Computed values

monostrontium ruthenate (No. 221), external pressure of 10 GPa
functional: r²SCAN
electronic DOS in a window of about ±0.2 eV centered on the Fermi energy: 0.220 states/eV per atom
spin polarisation near the Fermi level: -65.23 %
maximum site-projected spin moment: 1.420 μB
measured: SrRuO3 (Pnma) at ambient pressure: ordered moment = 1.4 μB (for Ru, neutron powder diffraction)

SmO (No. 216), external pressure of 12 GPa
functional: GGA-PBE
electronic DOS in a window of about ±0.2 eV centered on the Fermi energy: 3.488 states/eV per atom
Fermi velocity averaged over the Fermi surface: 0.307 10⁵ m/s
spin polarisation near the Fermi level: 99.25 %
maximum site-projected spin moment: 5.452 μB
ΔH relative to the NaCl-type structure: 363.0 meV/atom

B2 TiRu (No. 221), +1.2% strain applied along the [110] axis
functional: PW91
electronic DOS in a window of about ±0.2 eV centered on the Fermi energy: 0.264 states/eV per atom
Fermi velocity averaged over the Fermi surface: 6.937 10⁵ m/s
total energy per atom referenced to zero strain: 1.278 meV/atom
σ (uniaxial, tension positive): 2.880 GPa

Nb₂VN₃ (No. 164), external pressure of 6 GPa
functional: DFT-LDA
electronic DOS in a window of about ±0.2 eV centered on the Fermi energy: 0.585 states/eV per atom

CoNiSi₂ (No. 31), in the unit cell of PtNiSi₂
functional: DFT-LDA
electronic DOS in a window of about ±0.2 eV centered on the Fermi energy: 0.388 states/eV per atom

Pb2Ag2CTe (P-6m2)
functional: PW91
electronic DOS in a window of about ±0.2 eV centered on the Fermi energy: 0.267 states/eV per atom

columbium (No. 225)
functional: PW91
electronic DOS in a window of about ±0.2 eV centered on the Fermi energy: 1.478 states/eV per atom
Fermi velocity averaged over the Fermi surface: 5.214 10⁵ m/s

B2 CoGa
functional: vdW-DF-cx
electronic DOS in a window of about ±0.2 eV centered on the Fermi energy: 0.743 states/eV per atom
Fermi velocity averaged over the Fermi surface: 2.616 10⁵ m/s

TaW₅Mo₂ (No. 6), +2% biaxial strain parallel to (010), zero out-of-plane strain
functional: GGA-PBEsol
electronic DOS in a window of about ±0.2 eV centered on the Fermi energy: 0.442 states/eV per atom
avg. in-plane stress (+ = tension): 12.26 GPa

ScTaGe₄ (No. 22), -0.8% strain applied along the [100] axis
functional: GGA-PBE
electronic DOS in a window of about ±0.2 eV centered on the Fermi energy: 0.352 states/eV per atom
total energy per atom referenced to zero strain: 0.759 meV/atom
σ (uniaxial, tension positive): -1.705 GPa

PtReSe₄ (No. 10)
functional: rev-vdW-DF2
electronic DOS in a window of about ±0.2 eV centered on the Fermi energy: 0.593 states/eV per atom

β-MoGe2 (I4/mmm), at 3 GPa
functional: GGA-PBE
electronic DOS in a window of about ±0.2 eV centered on the Fermi energy: 0.258 states/eV per atom
Fermi velocity averaged over the Fermi surface: 3.945 10⁵ m/s

NiAs-type PtSn (P63/mmc), -3% uniaxial strain along [11-20]
functional: optB88-vdW
electronic DOS in a window of about ±0.2 eV centered on the Fermi energy: 0.410 states/eV per atom
Fermi velocity averaged over the Fermi surface: 8.931 10⁵ m/s
total energy per atom referenced to zero strain: 5.595 meV/atom
σ (uniaxial, tension positive): -2.602 GPa

delta-tantalum(III) nitride
functional: WC
electronic DOS in a window of about ±0.2 eV centered on the Fermi energy: 0.410 states/eV per atom
Fermi velocity averaged over the Fermi surface: 9.671 10⁵ m/s

WN (P63/mmc), +1.5% biaxial strain in the (0001) plane
functional: GGA-PBE
electronic DOS in a window of about ±0.2 eV centered on the Fermi energy: 0.330 states/eV per atom
total energy per atom referenced to zero strain: 9.866 meV/atom
avg. in-plane stress (+ = tension): 10.74 GPa

Cd₃SnTe₄ (No. 123), in the unit cell of Pb₃SnTe₄
functional: revPBE
remark: doubtful
electronic DOS in a window of about ±0.2 eV centered on the Fermi energy: 0.288 states/eV per atom